Simulation summary

We ran DFT-PBEsol on NiCo2B (Pnma) (+1.5% biaxial strain in the (001) plane) and found that its density of states within about 0.4 eV of the Fermi level is 1.024 states/eV per atom, its spin polarisation near the Fermi level is -52.87 %, its largest spin moment on one atom is 1.147 μB, its energy relative to the unstrained cell is 4.247 meV/atom and its mean in-plane stress, positive in tension is 5.033 GPa. We ran DFT-PBE on trigonal TiTa5C6 (P-3m1) and found that its density of states within about 0.4 eV of the Fermi level is 0.308 states/eV per atom. We ran DFT-PBE on BaSr2Ru3O9 (Cmmm) and found that its density of states within about 0.4 eV of the Fermi level is 0.544 states/eV per atom, its spin polarisation near the Fermi level is -4.45 % and its largest spin moment on one atom is 1.296 μB. When tetragonal CuMnSb (I-4m2) is calculated with DFT-PBEsol, the density of states within about 0.4 eV of the Fermi level is 0.376 states/eV per atom and the largest spin moment on one atom is 3.912 μB. Measurements on CuMnSb (F-43m) find an ordered moment of 3.8 μB (single crystal, for Mn, single-crystal neutron diffraction at low temperature). When rhombohedral bismuth is calculated with PW91 (remark: doubtful), the density of states within about 0.4 eV of the Fermi level is 0.192 states/eV per atom. We ran DFT-PBEsol on tetragonal LiVF4 (I4_1md) (+2.4% biaxial strain parallel to (100)) (remark: doubtful) and found that its density of states within about 0.4 eV of the Fermi level is 0.506 states/eV per atom and its spin polarisation near the Fermi level is 100 %. When orthorhombic Ge2SiC (Pmm2) (2.5 GPa) is calculated with GFN1-xTB (tight binding), the density of states within about 0.4 eV of the Fermi level is 0.226 states/eV per atom. We ran DFT-PBEsol on rhombohedral Rh5PtB6 (R32) (+1% biaxial strain parallel to (0001)) and found that its density of states within about 0.4 eV of the Fermi level is 0.236 states/eV per atom, its energy relative to the unstrained cell is 1.816 meV/atom and its mean in-plane stress, positive in tension is 2.919 GPa. When rhombohedral SrGeSb (R3) is calculated with DFT-PBEsol, the density of states within about 0.4 eV of the Fermi level is 0.437 states/eV per atom. We ran DFT-PBE on Ag5Pb2O6 (P-31m) (-2.4% uniaxial strain along [0001]) and found that its density of states within about 0.4 eV of the Fermi level is 0.118 states/eV per atom, its energy relative to the unstrained cell is 3.419 meV/atom and its uniaxial stress, positive in tension is -2.764 GPa. We ran DFT (LDA) on orthorhombic ZnSn (Pbca) and found that its density of states within about 0.4 eV of the Fermi level is 0.298 states/eV per atom. When monoclinic ordered W0.5Mo0.5Te2 (P2_1/m) is calculated with DFT (LDA), the density of states within about 0.4 eV of the Fermi level is 0.340 states/eV per atom. When La5Bi3 (P63/mcm) is calculated with DFT-r2SCAN, the density of states within about 0.4 eV of the Fermi level is 0.929 states/eV per atom. We ran DFT-r2SCAN on trigonal In5GaN5Sb (P3m1) and found that its density of states within about 0.4 eV of the Fermi level is 0.118 states/eV per atom, its elastic constant C11 is 156.2 GPa, its elastic constant C12 is 76.49 GPa, its elastic constant C13 is 30.84 GPa, its elastic constant C33 is 86.02 GPa and its elastic constant C44 is -51.71 GPa. When tetragonal Mo5Si3 (pentamolybdenum trisilicide) (I4/mcm) (in the Mo5Ge3 lattice) is calculated with DFT (LDA), the density of states within about 0.4 eV of the Fermi level is 0.659 states/eV per atom. When HfMn6Sn6 (P6/mmm) (-1.5% biaxial strain in the (0001) plane) is calculated with WC, the density of states within about 0.4 eV of the Fermi level is 0.530 states/eV per atom, the spin polarisation near the Fermi level is -2.23 % and the largest spin moment on one atom is 2.319 μB. In the lab, unstrained HfMn6Sn6 (P6/mmm) shows an ordered moment of 2.18 μB (powder, for Mn, 2 K, neutron diffraction).